Computed values

Q: What does HSE06 give for CaLaThB3N6 (P-1)?
A: The calculated band gap is 3.42 eV.

Experimentally, LaBiOSeS (P4/nmm) has a band gap of 0.5 eV (polycrystal, diffuse reflectance).
Q: What does vdW-DF3-opt2 give for LaBiOSeS (P4/nmm)?
A: The calculated band gap is 0.69 eV.

Task: estimate the r²SCAN result for Mo2CrNi3Si3 (Pnma).
Answer: calculated band gap 0.00 eV

Experiment gives AgGaS2 (chalcopyrite, I-42d) a band gap of 2.75 eV.
Q: What does HSE06 give for AgGaS2 (R-3m)?
A: The calculated band gap is 0.79 eV.

Task: estimate the HSE06 result for CaRu2O6 (P-31m).
Answer: calculated band gap 2.37 eV

Task: estimate the r²SCAN result for LaBeGa (P-6m2).
Answer: calculated band gap 0.00 eV

Q: What does r²SCAN give for lithiated spinel LiTiO2?
A: The calculated band gap is 0.00 eV.

Task: estimate the r²SCAN result for In4Hf3O12 (R3).
Answer: calculated band gap 3.24 eV

Task: estimate the r²SCAN result for ZnMo2O5 (P-1).
Answer: calculated band gap 0.86 eV

Q: What does HSE06 give for Fe4Al2O9 (P-3c1)?
A: The calculated band gap is 3.24 eV.

Q: What does r²SCAN give for Li3BaHoO4 (Pnma) (remark: 4f levels left out)?
A: The calculated band gap is 3.82 eV.

Q: What does HSE06 give for Li26MgBi9 (P6_3/mcm)?
A: The calculated band gap is 0.00 eV.

Q: What does r²SCAN give for MgMoCo (Imma)?
A: The calculated band gap is 0.00 eV.

Q: What does r²SCAN give for Pa2ZnSi2 (P4/mbm)?
A: The calculated band gap is 0.00 eV.

Task: estimate the HSE06 result for CsPbBi (C222_1).
Answer: calculated band gap 1.30 eV

Task: estimate the HSE06 result for CaHg3As6O18Br2 (P-1).
Answer: calculated band gap 2.18 eV

Q: What does r2SCAN+rVV10 give for RuWO6 (P-1)?
A: The calculated band gap is 0.00 eV.

Task: estimate the r²SCAN result for MnP-type PdGe (without spin polarization).
Answer: calculated band gap 0.00 eV

In experiments on DyVO4 (I41/amd), the band gap is 3.72 eV (powder, diffuse reflectance).
Q: What does HSE06 give for DyVO4 (Pbcn) (remark: 4f levels left out)?
A: The calculated band gap is 4.44 eV.

Task: estimate the HSE06+D3 result for Tl4In2Se5 (P2_1/c).
Answer: calculated band gap 0.81 eV

Q: What does HSE06 give for Ba2NiSeO6 (P6_3mc)?
A: The calculated band gap is 3.73 eV.

Q: What does r²SCAN give for Zn2Ru2O5 (Pmn2_1)?
A: The calculated band gap is 0.00 eV.

Task: estimate the HSE06 result for Al2SeO6 (P4_2/mnm).
Answer: calculated band gap 3.77 eV

Q: What does HSE06 give for Ag5(HF2)2F8 (C2/m)?
A: The calculated band gap is 2.86 eV.